DFT results

formula & symmetry & functional & theoretical band gap [eV] & observed \\
\hline
LiMgP & P$\bar{4}$3m & HSE06 & 2.28 & LiMgP (cubic MgAgAs type (C1b, half-Heusler), F-43m): band gap = 2.3 eV (powder, 300 K, UV-Vis diffuse reflectance) \\
CaZr4O9 & P4/n & HSE06 & 5.28 & - \\
Ag$_2$HgS$_3$SnTe & P1 & r²SCAN & 0.39 & - \\
B$_2$MgO$_4$ & C2/c & DD-r2SCANH & 11.13 & - \\
CdIn4As4Se & R3m & HSE06 & 0.37 & - \\
CeHf3N4 & R-3m & r²SCAN & 0.00 & - \\
cotunnite-type CaH$_2$ & Pnma & HSE06 & 4.04 & - \\
CaPb$_3$Se$_4$ & Cmmm & HSEsol & 0.82 & - \\